compound & symmetry & case & theory & remark & result & measured \\
\hline
BiF$_{16}$La$_2$Rb$_4$Sb & P1 & - & DFT-PBEsol & - & calculated density 5.25 g/cm^3 & - \\
AlAs & P42/mnm & (301) surface & r2SCAN+rVV10 & - & surface energy γ 0.81 J m⁻² & - \\
Si3As4O12 & P1 & - & DFT-r2SCAN & - & calculated density 3.37 g/cm^3; E$_{hull}$ (compound itself excluded from the hull) 33 meV/atom; E$_{coh}$ per atom 5.17 eV atom⁻¹ & - \\
BePRu & Pnma & (001) face & DFT-PBEsol & perhaps lowered by a distortion & surface energy γ 0.57 J m⁻² & - \\
Ge$_{13}$Y$_5$ & Cmme & - & DFT-r2SCAN & - & volume per atom 20.9 Å³/atom & - \\
BaNSbSr$_2$ & P6$_3$/mmc & - & r2SCAN with the gap of HSE06, with independent particles & - & Im(ñ) of the film at 248 nm 2.24; film refractive index at 248 nm 1.99 & - \\
Al6WO12 & R-3 & - & DFT-r2SCAN & - & B$_0$ 82 GPa & - \\
chromium niobate & P2/c & - & DFT-r2SCAN & - & largest site-resolved magnetic moment 2.38 μB; magnetization 0.00 T; energetic preference for ferromagnetism over the lowest-lying alternative ordering -12 meV per magnetic atom & - \\
Si2TeS3 & P2221 & - & r2SCAN+rVV10 & - & B$_0$ 30 GPa & - \\
AgAlO$_4$Zn$_2$ & I$\bar{4}$2m & - & DFT-r2SCAN & - & shear modulus 33 GPa; E-modulus 92 GPa & - \\
Ca$_2$CuO$_6$Te & P$\bar{1}$ & temperature: 300 & Boltzmann equation in r2SCAN+U & - & mean relative phonon linewidth at 300 K (r2SCAN+U) 2.5 %; relative contribution of phonon coherences to the lattice thermal conductivity at 300 K (BTE, r2SCAN+U) 14.75 % & - \\
BS & C2/m & temperature: 300 & HSE06+D3 & - & c-axis κ$_l$ at T = 300 K obtained by solving the BTE at the HSE06 level 50.85 W/mK & - \\
CaDy$_3$Ni$_6$O$_2$P$_6$ & P4mm & - & DFT (LDA) & - & shear modulus 69 GPa; E-modulus 177 GPa & - \\
B$_2$Be$_4$Co$_3$ & P$\bar{6}$2m & spin-orbit: if heavy & anisotropic Eliashberg theory in r2SCAN & - & T$_c$ (anisotropic Eliashberg, r2SCAN, any SOC correction included) 0.0 K & - \\
Ga$_2$MoSnTa$_8$ & P$\bar{3}$m1 & (10$\bar{1}$2) face & DFT-r2SCAN & - & surface energy γ 1.95 J m⁻² & - \\
AlBiLuTe$_3$ & P$\bar{3}$m1 & - & optB88-vdW & - & magnetic moment per atom 0.00 μB/atom & - \\
Cs$_3$Cu$_5$O$_4$ & P2$_1$/c & - & r2SCAN+U & - & four-phonon contribution to the total scattering rate of heat-carrying phonons at 300 K (BTE, r2SCAN+U) 12.6 % & - \\
Ti3N2 & Pnma & - & DFT-r2SCAN & - & B$_0$ 215 GPa & - \\
anatase titanium dioxide & - & - & r2SCAN+U & - & calculated smallest direct band-gap energy E$_g$,dir 3.04 eV & smallest direct gap 3.98 eV (anatase, experiment quoted from earlier work) \\
molybdenum disilicide & P6$_2$22 & - & DFT-r2SCAN & - & B$_0$ 221 GPa & MoSi2 (I4/mmm): bulk modulus 210 GPa \\
wurtz-stannite Ag$_2$CdGeS$_4$ & - & - & r2SCANh & - & ΔE$_f$ -0.48 eV atom⁻¹ & - \\
ordered Cd$_{0.5}$Zn$_{0.5}$Se$_{0.5}$S$_{0.5}$ & R3m & - & PBEsol, with HSE06's band energies & - & acoustic phonon contribution to electron resistivity (to the nearest 5%) 0.00 %; electron transport relaxation time τ$_e$ 56 fs; μ$_e$ (best axis, full e–ph matrix elements) 590 cm2/V·s; thermopower magnitude at an electron density of 10¹⁸ cm⁻³ from the same model 220 μV/K; conduction-band density-of-states mass from the HSE06 band structure 0.15 m_0; basal-plane electron mobility (tetragonal, trigonal or hexagonal crystal) 590 cm2/V·s & - \\
Cu$_8$MgO$_{16}$Y$_3$ & P1 & - & r2SCAN+U & - & calculated density 5.91 g/cm^3; E$_{hull}$ (compound itself excluded from the hull) 30 meV/atom & - \\
CdI & R3m & - & DFT-r2SCAN & - & ε$_∞$ (r2SCAN) 5.19 & - \\